{"compound": "cubic PdCoNi2 intermetallic", "space_group": "F-43m", "method": "PBEsol", "V/N [Å3/atom]": 12}
{"compound": "Ca2CoSn2O7", "space_group": "P-421m", "method": "PBE+U", "lattice constant a [Å]": 8.414, "unit-cell edge length c [Å]": 5.524}
{"compound": "Heusler SnCuNi2", "method": "r2SCAN", "V/N [Å3/atom]": 13, "measured": "volume 13.05 Å³/atom (diffraction)"}
{"compound": "orthorhombic mercury thallium telluride (HgTlTe)", "space_group": "Pnma", "method": "rev-vdW-DF2", "remark": "doubtful: it includes the strain energy of another functional's geometry", "ΔEf [eV per atom]": -0.1}
{"compound": "monoclinic Pb4C3Ge", "space_group": "Cm", "method": "SevenNet-0 (machine-learned potential)", "remark": "without LO-TO splitting", "top zone-centre optical mode [1/cm]": 1398}
{"compound": "Ge2SSe", "system": "two-dimensional crystal, +2% biaxial strain in its plane", "method": "PBE", "remark": "doubtful", "electron affinity χ [eV]": 3.4}
{"compound": "monoclinic ruthenium cobalt nickel silicide (Ru2CoNiSi8)", "space_group": "P2/m", "method": "PET-OMat-S (machine-learned potential)", "Voigt–Reuss–Hill shear modulus [GPa]": 34.02, "modulus of elasticity (Hill average) [GPa]": 95.16, "ν_VRH": 0.399, "aggregate compressional wave velocity VP [km s⁻¹]": 6.169, "speed of sound (shear waves, polycrystal) [km s⁻¹]": 2.531, "ΘD (elastic) [K]": 352.3}
{"compound": "ferroelectric TaLiO3", "space_group": "R3c", "method": "PBEsol", "lattice constant a [Å]": 5.128, "unit-cell edge length c [Å]": 13.74, "ρ [g cm⁻³]": 7.512, "average nearest-neighbor distance ⟨dNN⟩ [Å]": 1.935, "minimum first-shell distance around O [Å]": 1.910, "distance from oxygen to the furthest atom in its first coordination sphere [Å]": 2.274, "measured": "a = 5.154, c = 13.781 Å (single crystal, 298 K, congruent composition), density 7.45 g/cm³ (3m, single crystal)"}
{"compound": "tetragonal Mn5Fe3 intermetallic", "space_group": "I4/mmm", "method": "PBEsol", "remark": "doubtful", "computed electronic band gap [eV]": 0.0}
{"compound": "rhombohedral yttrium aluminum oxide (YAlO3)", "space_group": "R32", "system": "+1% biaxial strain in the (0001) plane", "method": "PBEsol", "V/N [Å3/atom]": 11, "measured": "unstrained YAlO3 (P63/mmc): volume 12.34 Å³/atom (diffraction)"}
{"compound": "monoclinic niobium sulfide (Nb2S5)", "space_group": "C2/m", "method": "SevenNet-l3i5 (machine-learned potential)", "lowest Γ-point phonon frequency excluding acoustic modes (imaginary reported as negative) [1/cm]": -66.29}
{"compound": "monoclinic Sn4SSeTe2", "space_group": "P2/m", "method": "MACE-MPA-0 (machine-learned potential)", "remark": "without LO-TO splitting", "top zone-centre optical mode [1/cm]": 142}